Within BEEF-vdW, In_Mg in Ca4MgAu in F-43m, No. 216 (1 in 4) is found to have a DOS within ~0.4 eV of E_F of 0.911 states/eV per atom.

Within DFT (PBEsol), V_Pd^0 in CoPdAs6 in C2/m, No. 12 (32-atom cell) is found to have a DOS within ~0.4 eV of E_F of 0.332 states/eV per atom.

Al5GaN2As4 in Cm, No. 8 was studied in r2SCAN meta-GGA, where its DOS within ~0.4 eV of E_F equals 0.090 states/eV per atom.

V2Ni8AlGa in P-1, No. 2 was studied in optB88-vdW, where its DOS within ~0.4 eV of E_F equals 0.841 states/eV per atom.

Within GAM, Ca2Ir2GaGe in P4mm is found to have a DOS within ~0.4 eV of E_F of 0.467 states/eV per atom.

Within HSE06 hybrid DFT, Ti4As3 in I-43d, No. 220 is found to have a DOS within ~0.4 eV of E_F of 0.607 states/eV per atom.

Within PBEsol+D3(BJ), Ga substituting for Ge in LaGe in Pnma (6.25% Ga) is found to have a DOS within ~0.4 eV of E_F of 0.815 states/eV per atom.

Within DFT (PBEsol), Au_Mo in MoAl5 in P6_322, No. 182 (1 in 8) is found to have a DOS within ~0.4 eV of E_F of 0.243 states/eV per atom.

YPb3 in Pm-3m, No. 221 was studied in SCAN, where its DOS within ~0.4 eV of E_F equals 0.513 states/eV per atom.

TiNb2Mo3 in P4/mmm, No. 123 was studied in HSE12, where its DOS within ~0.4 eV of E_F equals 0.865 states/eV per atom.

Within HSE06 hybrid DFT, V_Sn^0 (site 1 of 4) in Sn4GeSi9 in Cm, No. 8 (42-atom cell) is found to have a DOS within ~0.4 eV of E_F of 0.130 states/eV per atom.

Within r2SCAN+D3(BJ)-ATM, Sb substituting for Nb in Ca5NbN4F2 in Amm2 (1 in 4) (remark: doubtful: the cells may differ in a second way, such as a distortion that only some of them made, so their differences needn't come from the stated change) is found to have a DOS within ~0.4 eV of E_F of 0.156 states/eV per atom.

TiCu4ZnAl2 in P4/mmm, No. 123 was studied in SG4, where its DOS within ~0.4 eV of E_F equals 0.399 states/eV per atom.

V_N^0 in Hf6NS in P-31c, No. 163 (32-atom cell) was studied in r2SCAN meta-GGA, where its DOS within ~0.4 eV of E_F equals 0.480 states/eV per atom.

A neutral Ge vacancy (5-fold site) in LaAu2Ge2 in P4/nmm (30-atom cell) was studied in r2SCAN meta-GGA, where its DOS within ~0.4 eV of E_F equals 0.392 states/eV per atom.

Within r2SCAN+SOC, Si_i^0 in BaMg2PtSi in I4mm, No. 107 (25-atom cell) (remark: doubtful: the average over energy may be far from the value at the Fermi level itself, and can even change the other way) is found to have a DOS within ~0.4 eV of E_F of 0.375 states/eV per atom.

C_N in Fe3PtN in Pm-3m, No. 221 (12.5% C) was studied in DFT-LDA, where its DOS within ~0.4 eV of E_F equals 1.098 states/eV per atom, its DOS spin polarization near E_F equals -23.78 %, its total spin moment per cell equals 56.36 μ_B and its largest atomic spin magnetic moment equals 2.145 μ_B.

Within mBEEF, V_Zr^0 (site 1 of 2) in HfZr2TaN4 in P3m1, No. 156 (32-atom cell) is found to have a DOS within ~0.4 eV of E_F of 0.221 states/eV per atom.

MgRh2Si in Fm-3m, No. 225 was studied in r2SCAN+D3(BJ)-ATM+SOC (remark: doubtful), where its DOS within ~0.4 eV of E_F equals 0.333 states/eV per atom.

Within optB88-vdW, B20 NiSi in P213 is found to have a DOS within ~0.4 eV of E_F of 0.351 states/eV per atom.

Within DFT (PBEsol), a neutral Fe vacancy in GdFe2B2 in I4/mmm (25-atom cell) is found to have a DOS within ~0.4 eV of E_F of 0.798 states/eV per atom, a DOS spin polarization near E_F of -18.44 %, a total spin moment per cell of 37.92 μ_B and a largest atomic spin magnetic moment of 6.985 μ_B.

Within r2SCAN meta-GGA, B_C (next to 6 Nb) in TiNbCAs in P-3m1, No. 164 (1 in 8) is found to have a DOS within ~0.4 eV of E_F of 0.294 states/eV per atom.

Within HSE06 hybrid DFT, Mg4YPt2 in P4_2/mnm, No. 136 is found to have a DOS within ~0.4 eV of E_F of 0.428 states/eV per atom.

Within r2SCAN meta-GGA, Mn3SnC in Pm-3m is found to have a DOS within ~0.4 eV of E_F of 0.579 states/eV per atom, a DOS spin polarization near E_F of -28.75 % and a largest atomic spin magnetic moment of 3.455 μ_B. In experiments on it, the ordered moment is 2.5 μB (cubic antiperovskite, for Mn, 6 K, neutron powder diffraction).

A neutral C vacancy in Hf3Ti2C2N3 in R-3m (40-atom cell) was studied in r2SCAN+SOC, where its DOS within ~0.4 eV of E_F equals 0.310 states/eV per atom.

Zr_Ti (14-fold site) in Ti3MnRh2 in P4/mmm, No. 123 (1 in 12) was studied in HSE06 hybrid DFT, where its DOS within ~0.4 eV of E_F equals 0.488 states/eV per atom.

Zn_In in Pd3In in Pmmn, No. 59 (1 in 8) was studied in HISS, where its DOS within ~0.4 eV of E_F equals 0.252 states/eV per atom.

Within HSE03, Au_Pt^0 in Ba6Pt2Au in P-31m, No. 162 (27-atom cell) is found to have a DOS within ~0.4 eV of E_F of 0.657 states/eV per atom.

Hf_Ti (6-fold site) in η-carbide-type Ti4Cu2O (1 in 16) was studied in AM05, where its DOS within ~0.4 eV of E_F equals 0.953 states/eV per atom, its total spin moment per cell equals 0.003 μ_B and its largest atomic spin magnetic moment equals 0.000 μ_B.

Li_Mg in MgPtGa3 in I4mm, No. 107 (20% Li) was studied in DFT (PBEsol), where its DOS within ~0.4 eV of E_F equals 0.365 states/eV per atom.

AgZnIn in P3m1, No. 156 was studied in HISS, where its DOS within ~0.4 eV of E_F equals 0.267 states/eV per atom.

Within DFT (PBEsol), Co_Cu in FeCu2Al4 in I4/mmm, No. 139 (25% Co) is found to have a DOS within ~0.4 eV of E_F of 0.532 states/eV per atom, a DOS spin polarization near E_F of -2.91 %, a total spin moment per cell of 0.433 μ_B and a largest atomic spin magnetic moment of 0.472 μ_B.